Computed values

crystal; space group; case; theory; result; observed
SrSO3 (strontium sulfite); P21/m, no. 11; (0 1 0) slab, 10.5 Å thick layer; DFT (PBEsol); VBM depth below vacuum 5.85 eV; -
BPS4; I222; neutral P vacancy, under +2.4% of biaxial strain in the (001) plane, 36-atom cell; DFT-LDA; "calculated largest spacing between adjacent energy levels near the Fermi level 0.805 eV; calculated E_gap (HOMO-LUMO) 0.209 eV"; undoped BPS4 (alloy, Ibam): band gap = 3.3 eV (UV-vis-NIR spectroscopy)
ScSn3; P63/mmc; (0001) surface, 11.3 Å film; DFT (PBEsol); density of electronic states g(E) within roughly 0.2 eV on either side of the Fermi level 0.733 states/eV per atom; -
Ta6C2N; P312, no. 149; -; DFT (PBE); density of electronic states g(E) within roughly 0.2 eV on either side of the Fermi level 0.315 states/eV per atom; -